At the HSE06 hybrid DFT level, V2Al3 (No. 213) shows a density of states within about 0.4 eV of the Fermi level of 0.474 states/eV per atom.
At the HSE06 hybrid DFT level, Nb incorporated on the Ta sublattice (NbTa) in Ba2LaTaO6 (No. 148) (x_Nb = 25%) shows a calculated widest gap near the Fermi level of 4.913 eV and a calculated gap between filled and empty levels of 4.913 eV.
At the HSE06 hybrid DFT level, CsLiI2 (Immm) shows a calculated widest gap near the Fermi level of 4.724 eV and a calculated gap between filled and empty levels of 4.724 eV.
According to r2SCAN meta-GGA, Er substituting for Pb in galena (PbS) (Fm-3m) (1 in 16) has a substitution energy of -3.1 eV.
In the lab, undoped CuInS2 (I-42d) shows a band gap of 1.53 eV (bulk). At the HSE06 hybrid DFT level, Ir incorporated on the In sublattice (IrIn) in CuAu-ordered copper indium sulfide (site fraction 1/8) shows a calculated widest gap near the Fermi level of 0.444 eV, a calculated gap between filled and empty levels of 0.000 eV, a net spin moment of the cell of 2 μB and a largest spin moment on one atom of 1.129 μB.
At the r2SCAN+rVV10 level, RbCrC2O6 (No. 148) shows a calculated widest gap near the Fermi level of 2.894 eV and a calculated gap between filled and empty levels of 2.894 eV.
At the r2SCAN meta-GGA level, V2Pd3(110) surface (No. 139) (7.6 Å thick) (remark: doubtful) shows a spin polarisation near the Fermi level of -1.06 % and a largest spin moment on one atom of 2.217 μB.
According to MACE-MPA-0 (machine-learned potential), Rb2Cd2OSeS (No. 2) has an energy of formation of -1.0 eV/atom.
According to LAK, Li2CaI4 (No. 12) (remark: doubtful: it includes the strain energy of another functional's geometry) has an energy of formation of -1.7 eV/atom.
According to DFT-LDA, Pd4Ni2Ge2Si(010) surface (No. 38) (5.4 Å thick) has a density of states within about 0.2 eV of the Fermi level of 0.457 states/eV per atom.
According to HSE06 hybrid DFT, CuHgInTe3(010) surface (No. 8) (11.1 Å thick) has an ionization energy of 5.2 eV.
Experimentally, CaZn2Sb2 (P-3m1) has a = 4.434, c = 7.449 Å (trigonal CaAl2Si2 type, 173 K, single crystal x-ray diffraction). At the r2SCAN meta-GGA level, CaZn2Sb2 (No. 164) shows a lattice constant a of 4.444 Å, a lattice constant c of 7.470 Å, a density of 5.385 g/cm³, a mean distance to the nearest neighbour of 2.794 Å and a shortest distance between two atoms of 2.689 Å.
At the WC level, HfSnS4 (C2/c) shows a hole mass (harmonic mean over directions) of 0.959 m_e.
At the GGA-PBEsol level, Sc5InSb2Te4 (No. 1) shows an energy of formation of -1.0 eV/atom.
According to r2SCAN meta-GGA, Sr2ZnPBi(010) surface (No. 11) (8.9 Å thick) has an electron affinity of 3.0 eV.
At the r2SCAN meta-GGA level, S incorporated on the Se sublattice (SSe) (8-fold site) in Pd3Se2 (No. 63) (site fraction 1/12) shows a substitution energy of 0.2 eV.
At the GGA-PBEsol level, Al2Si2O7 (No. 12) shows a lowest optical phonon at the zone centre (negative if imaginary) of 14.45 cm⁻¹.
At the HSE06 hybrid DFT level, Al substituting for Zn (site 2 of 2) in MgHgZn2Te4 (R3m) (1 in 8) (remark: doubtful: it includes the strain energy of another functional's geometry) shows a substitution energy of 1.3 eV.
At the GGA-PBEsol level, MgYPd2 (No. 123) shows an elastic Debye temperature of 269.4 K.
According to HSE06 hybrid DFT, Pt4Cu3Sn(100) surface (No. 139) (8.0 Å thick) has a calculated band gap of 0.0 eV.
According to r2SCAN meta-GGA, Zr2TiNbN4 (No. 187) has a lattice constant a of 3.066 Å and a lattice constant c of 10.85 Å.
At the GGA-PBEsol level, the (101) surface of AuAl (P4/nmm) (8.8 Å film) shows a work function of 4.3 eV.
According to vdW-DF2, Ti4FeRh(110) surface (No. 123) (4.2 Å thick) (remark: doubtful) has a density of states within about 0.2 eV of the Fermi level of 1.544 states/eV per atom.
At the HSE06 hybrid DFT level, the (11-20) surface of Zr6InC (R-3) (12.8 Å film) shows a work function of 3.4 eV.
According to r2SCAN+D3(BJ), a neutral Mg-on-Rh antisite defect (MgRh) (8-fold site) in Mg5Rh6Bi (No. 12) (supercell size: 36 atoms, reference: pure elements) has a defect formation energy of 0.6 eV.
According to BLYP, a neutral S interstitial in CdZn5S6 (R3) (24-atom cell, from the pure elements) (remark: doubtful: it includes the strain energy of another functional's geometry) has a defect formation energy of 2.8 eV.
According to AM05, CaY2Cu6(10-10) surface (No. 191) (6.3 Å thick) (remark: doubtful) has a density of states within about 0.2 eV of the Fermi level of 0.765 states/eV per atom.
At the rev-vdW-DF2 level, HfZrCS (No. 164) shows a density of states within about 0.4 eV of the Fermi level of 0.220 states/eV per atom.
At the PET-MAD-S 1.6 (machine-learned potential) level, BaCaBiBr (R-3m) shows an elastic constant C44 of 18.98 GPa, a Poisson's ratio (Hill average) of 0.284, a longitudinal speed of sound in a polycrystal of 3.045 km/s, a transverse speed of sound in a polycrystal of 1.672 km/s and an elastic Debye temperature of 162.5 K.
According to r2SCAN meta-GGA, Ni3CoPt2 (No. 6) has a mean distance from Pt to its 12 nearest neighbours of 2.622 Å and a mean distance from Co to its 12 nearest neighbours of 2.589 Å.
At the HSE06 hybrid DFT level, neutral interstitial S (S_i) in SrLaAgS2Te (No. 63) (supercell size: 36 atoms, reference: pure elements) shows a defect formation energy of 0.4 eV.
At the SOGGA level, Cu incorporated on the Ge sublattice (CuGe) in L12 Fe3Ge (site fraction 1/8) (remark: doubtful) shows a net spin moment of the cell of 53.43 μB.